Calculated properties

DFT-HSE06 run on SnGeO4 in Pmn21 finished: theoretical widest band gap in the vicinity of the Fermi level = 2.505 eV, theoretical HOMO-LUMO energy gap ΔE_HL = 2.505 eV
HSE06@PBE run on rhombohedral BaPbSSe in R3m finished: theoretical widest band gap in the vicinity of the Fermi level = 2.398 eV, theoretical HOMO-LUMO energy gap ΔE_HL = 2.398 eV
r2SCAN+D3(BJ)-ATM run on hexagonal Ba3BPO3 in P63/mmc, Si atom occupying a P lattice site (Si(P)), 1 in every 6 substituted finished: theoretical widest band gap in the vicinity of the Fermi level = 1.325 eV, theoretical HOMO-LUMO energy gap ΔE_HL = 0.000 eV
PW91 run on hexagonal ordered Mo0.5W0.5S2 in P-6m2, Sb atom occupying a Mo lattice site (Sb(Mo)), biaxial ε_∥ = -1% on (0001), doping level 1/4 (remark: doubtful: the k-points may have missed a band edge, or a crossing of bands) finished: theoretical widest band gap in the vicinity of the Fermi level = 0.324 eV [experimental value: undoped Mo0.5W0.5S2 (alloy, P63/mmc): band gap = 1.4 eV (photoluminescence at ambient conditions)]
HSE06@PBE run on Ga4AlP3As2 in Cm, neutral P-on-As antisite, 30-atom cell finished: theoretical widest band gap in the vicinity of the Fermi level = 1.933 eV, theoretical HOMO-LUMO energy gap ΔE_HL = 1.933 eV
r2SCAN+D3(BJ)-ATM run on YN in P63/mmc, neutral Y vacancy, 48-atom cell (remark: doubtful: the moment doesn't fit the electron count, so bands are partly filled on this k-mesh) finished: theoretical widest band gap in the vicinity of the Fermi level = 1.479 eV, theoretical HOMO-LUMO energy gap ΔE_HL = 0.000 eV [experimental value: undoped YN (Fm-3m): band gap = 1.5 eV]
DFT-HSE06 run on Sn2PtS4Se2, Sb atom occupying a Se lattice site (Sb(Se)) in a sheet, 1 in every 6 substituted finished: theoretical widest band gap in the vicinity of the Fermi level = 1.195 eV, theoretical HOMO-LUMO energy gap ΔE_HL = 0.335 eV, largest atomic spin magnetic moment = 0.229 Bohr magnetons
PBEsol0 run on SnSiO4 in P2, neutral O vacancy (site 4 of 6), 36-atom cell finished: theoretical widest band gap in the vicinity of the Fermi level = 4.472 eV, theoretical HOMO-LUMO energy gap ΔE_HL = 4.472 eV
DFT-r2SCAN run on monoclinic YScSiO5 in C2 finished: theoretical widest band gap in the vicinity of the Fermi level = 5.137 eV, theoretical HOMO-LUMO energy gap ΔE_HL = 5.137 eV
DFT-PBEsol run on alpha-LiGaO2 in R-3m finished: theoretical widest band gap in the vicinity of the Fermi level = 3.980 eV, theoretical HOMO-LUMO energy gap ΔE_HL = 3.980 eV [experimental value: LiGaO2 (Pna21): band gap = 5.2 eV]
PBE0 run on rhombohedral magnesium lead selenide MgPb3Se4 in R-3m finished: theoretical widest band gap in the vicinity of the Fermi level = 1.369 eV, theoretical HOMO-LUMO energy gap ΔE_HL = 1.369 eV
DFT-PBEsol run on Na2MoO4 in I41/amd finished: theoretical widest band gap in the vicinity of the Fermi level = 4.429 eV, theoretical HOMO-LUMO energy gap ΔE_HL = 4.429 eV [experimental value: Na2MoO4 (Fd-3m): optical gap = 4.57 eV (absorption edge from [F(R)hv]^2 plot, UV-Vis diffuse reflectance)]